With r2SCAN, we obtain for lead dioxide (space group Pnnm) (at 4.5 gigapascals) a lowest optical phonon at the zone centre (negative if imaginary) of 84.48 cm⁻¹.

Calculations on HfMoN2 (space group P-6m2) with r2SCAN yield a volume of 13 Å³ per atom.

Calculations on B5N3PAs (space group Imm2) ([001]–[100] shear strain: +0.75%) with r²SCAN0 yield a calculated smallest direct gap of 2.116 eV, an energy relative to the unstrained cell of 0.386 meV/atom and a shear stress of 2.013 GPa.

Calculations on Al2RuZr (space group Cmcm) with PBEsol (remark: without LO-TO splitting) yield a highest zone-center phonon of 371 cm⁻¹.

Calculations on CuAg2AsSe4 (space group I-4) with SevenNet-0 (machine-learned potential) yield a formation energy of -0.1 eV per atom.

Calculations on AgTiZr (space group I4mm) (under uniaxial strain of +2% in the [100] direction, other dimensions fixed) with PET-OMat-S (machine-learned potential) (remark: without LO-TO splitting) yield a highest zone-center phonon of 241 cm⁻¹.

With HISS, we obtain for In6P2As3Sb (space group P-4m2) a volume of 28 Å³ per atom.

With HSE06, we obtain for YAg2 (space group I4/mmm) (remark: without LO-TO splitting) a highest zone-center phonon of 168 cm⁻¹.

As measured, Ru2Ge3 (P-4c2) at ambient pressure has a volume of 14.76 Å³/atom (diffraction). Calculations on Ru2Ge3 (space group P-4c2) (at 3 GPa) with HSE06 yield a volume of 15 Å³ per atom.

In experiments on ScN (rock-salt, Fm-3m), the smallest direct gap is 2.1 eV. Calculations on scandium nitride (space group R3m) with vdW-DF-C09 yield a calculated smallest direct gap of 2.609 eV.

Calculations on Ta3NbMn2 (space group Fmm2) with r2SCAN yield a density of states within about 0.4 eV of the Fermi level of 1.121 states/eV per atom, a highest zone-centre vibration of the computed cell of 264.8 cm⁻¹ and an energy of mixing from Nb2Mn and Ta2Mn in the I4/mcm structure of 70.95 meV/atom.

Calculations on low-cristobalite AlPO4 (space group C2221) with PBEsol yield a lowest optical phonon at the zone centre (negative if imaginary) of 40.85 cm⁻¹.

With r2SCAN, we obtain for MAX-phase GaTa2C ((0001) in-plane biaxial strain of -2.4%) a volume of 14 Å³ per atom.

When unstrained SnPd2Sc (Fm-3m) is measured, the band gap is 0 eV (a metal, no gap). With rev-vdW-DF2, we obtain for Heusler SnPd2Sc (+1% [001] uniaxial strain) a calculated band gap of 0.0 eV.

With PBEsol, we obtain for Ga2In2BN5 (space group R3m) a calculated band gap of 0.4 eV.

With HSE06, we obtain for SrMg2Bi2 (space group Fmmm) a volume of 31 Å³ per atom.

Calculations on Mg2CdO3 (space group P42/mmc) (on the lattice of Mg2ZnO3) with LAK yield a calculated smallest direct gap of 1.677 eV.

Calculations on TiNa2Cs2Te4 (space group C222) with HSE06 yield a calculated band gap of 2.2 eV.

With PBEsol, we obtain for Pb4SbBiO (space group I4mm) a calculated band gap of 0.0 eV.

Experiment gives Ta2O5 (β, orthorhombic) a formation enthalpy of -2047.3 kJ/mol. With LDA, we obtain for tantala (space group C2/m) (remark: doubtful: it includes the strain energy of another functional's geometry) a formation energy of -3.0 eV per atom.

In experiments on GeO2 (P42/mnm), the volume is 9.22 Å³/atom (diffraction). With PET-OMAD-S (machine-learned potential), we obtain for cristobalite-type germania (space group P41212) a volume of 15 Å³ per atom.

With GFN1-xTB (tight binding), we obtain for zirconium trisulfide (space group P21/m) (remark: doubtful: it relaxed to a cell whose proportions differ from the given one's by over 8%) a lowest optical phonon at the zone centre (negative if imaginary) of 78.59 cm⁻¹.

With AM05, we obtain for SrMgAuSiGe (space group C2221) (remark: doubtful: it includes the strain energy of another functional's geometry) a formation energy of -0.5 eV per atom.

With TM, we obtain for CaInN (space group P4/nmm) a formation energy of -0.6 eV per atom.

Calculations on Al4GaN2As3 (space group I-4m2) with HSE06 yield a calculated band gap of 0.0 eV.

Calculations on nickel stannate (space group R3c) with PBEsol (remark: not the ground state) yield an elastic constant C44 of 91.88 GPa, a largest spin moment on one atom of 1.562 μB, a Poisson's ratio (Hill average) of 0.312, a longitudinal speed of sound in a polycrystal of 6.559 km/s, a transverse speed of sound in a polycrystal of 3.428 km/s and an elastic Debye temperature of 514.6 K.

With PBEsol, we obtain for Ba3La (space group Cmmm) a bulk modulus of 13 GPa.

Calculations on In3AlBi4 (space group Pm) with PBEsol yield a density of states within about 0.2 eV of the Fermi level of 0.053 states/eV per atom.

With optB88-vdW, we obtain for TaSi (space group I41/amd) (remark: doubtful: it includes the strain energy of another functional's geometry) a formation energy of -0.1 eV per atom.

Calculations on TaLaBa2O6 (space group C2/m) with MACE-MPA-0 (machine-learned potential) yield a volume of 17 Å³ per atom.

Calculations on CuB2O4 (space group C2/c) with SCAN (remark: not the ground state) yield a largest spin moment on one atom of 0.731 μB.

Calculations on Ge7C (space group Cm) with SevenNet-0 (machine-learned potential) (remark: doubtful: it relaxed to a cell whose proportions differ from the given one's by over 8%; without LO-TO splitting) yield a highest zone-center phonon of 546 cm⁻¹.